Calculated properties

At the r²SCAN level, PdMnSi (space group P-62m) shows a ΔH<sub>f</sub> of -0.5 eV per atom.
At the r2SCAN+U level, MnK<sub>2</sub>F<sub>5</sub> (space group P4/mmm) shows a ΔH<sub>f</sub> of -3.0 eV per atom.
According to r²SCAN, AuRu(CN)3 (space group C2/m) has a ρ of 5.16 g/cm³ and a crystal binding energy relative to isolated atoms of 5.39 eV per atom.
According to r2SCAN+rVV10, Ba<sub>3</sub>SbI<sub>3</sub> (space group Pm-3m) has a ρ of 4.47 g/cm³, an energy above the lowest-energy combination of other phases of 7 meV atom⁻¹ and a crystal binding energy relative to isolated atoms of 3.80 eV per atom.
According to PBEsol+DMFT at 600 K with a fixed double counting, paramagnetic, CsFeP (space group P4/nmm) (double counting: fixed, kelvin: 600) has an energy gap from paramagnetic DMFT of 0.0 eV, a DMFT mass enhancement 1/Z of 1.8, a DMFT electronic specific heat coefficient per formula unit of 14.4 mJ/(mol K²), a largest long-lived local moment along one axis in paramagnetic DMFT of 0.9 μB and a largest equal-time local moment along one axis in DMFT of 2.00 μB.
At the r²SCAN level, Li2BaOs2O7 (space group I4/mmm) shows a volume of 11 Å³/atom.
At the r2SCAN+rVV10 level, TbTlTe<sub>2</sub> (space group R-3m) (remark: 4f moments left out) shows a magnetic moment per atom of 0.0 μB/atom.
According to rev-vdW-DF2, IrHfSb (space group P-62m) has a computed VBM–CBM gap of 0.0 eV.
At the r²SCAN level, Mn<sub>3</sub>CN (space group Cmcm) shows a maximum magnetic moment on an individual atom of 3.20 μB, a volume magnetization μ<sub>0M</sub> of 0.00 T, an absolute DOS spin polarization at E<sub>F</sub> of 0.0 % and an energy change from FM to the most stable non-FM ordering of -117.8 meV per magnetic atom.
According to r2SCAN+rVV10, Ca<sub>2</sub>PI (space group R-3m) has a ρ of 3.38 g/cm³, an energy above the lowest-energy combination of other phases of -67 meV atom⁻¹ and a crystal binding energy relative to isolated atoms of 4.00 eV per atom.
At the HSE level, LuNaRb<sub>2</sub>F<sub>6</sub> (space group Fm-3m) shows a computed min. direct gap of 8.66 eV.
According to r2SCAN+rVV10, PtS2Br6 (space group P-1) has a ΔH<sub>f</sub> of -0.2 eV per atom.
At the r2SCAN+rVV10 level, PH<sub>2</sub>Cl (space group Pnma) shows a volume of 17 Å³/atom.
According to GGA-PBE, Ga<sub>11</sub>Ce<sub>3</sub> (space group Immm) has a ρ of 7.00 g/cm³, an energy above the lowest-energy combination of other phases of 21 meV atom⁻¹, a crystal binding energy relative to isolated atoms of 3.45 eV per atom and a D(E<sub>F</sub>) of 1.49 per eV per atom.
According to r²SCAN, CoZnSr<sub>3</sub>O<sub>6</sub> (space group R-3c) has a computed min. direct gap of 0.76 eV.
According to HSE, NbON (space group P3m1) has a computed VBM–CBM gap of 3.2 eV. Measurements on NbON (P21/c) find a band gap of 2.1 eV (film).
At the r2SCAN+U level, MnF3 (space group I4/mcm) shows a maximum magnetic moment on an individual atom of 3.47 μB, a volume magnetization μ<sub>0M</sub> of 0.84 T, an absolute DOS spin polarization at E<sub>F</sub> of 100 % and an energy change from FM to the most stable non-FM ordering of 123.5 meV per magnetic atom. In the lab, MnF3 (monoclinic, C2/c) shows an ordered moment of 4 μB (for Mn, neutron diffraction).
According to r²SCAN, BaLaMoO4 (space group I4mm) has a ΔH<sub>f</sub> of -2.8 eV per atom.
At the r²SCAN level, GaInMg<sub>3</sub>O<sub>6</sub> (space group R3m) shows a volume of 12 Å³/atom.
According to r²SCAN, Mn<sub>3</sub>Co<sub>2</sub>NiO<sub>8</sub> (space group C2/m) (remark: the magnetic order is undecided) has a maximum magnetic moment on an individual atom of 3.26 μB, a volume magnetization μ<sub>0M</sub> of 0.57 T, an absolute DOS spin polarization at E<sub>F</sub> of 100 % and an energy change from FM to the most stable non-FM ordering of -109 meV per magnetic atom.
At the r²SCAN level, Au<sub>3</sub>CaGe (space group P4/nmm) shows a volume of 21 Å³/atom.
At the r2SCAN+rVV10 level, RbCl3 (space group P4/mmm) shows a ΔH<sub>f</sub> of -1.2 eV per atom.
At the r²SCAN level, TaHf<sub>3</sub>C<sub>4</sub> (space group Pm-3m) shows a ΔH<sub>f</sub> of -1.0 eV per atom.
According to r²SCAN, GaKH<sub>4</sub> (space group Pnma) has a ρ of 2.11 g/cm³, an energy above the lowest-energy combination of other phases of -51 meV atom⁻¹ and a crystal binding energy relative to isolated atoms of 2.43 eV per atom.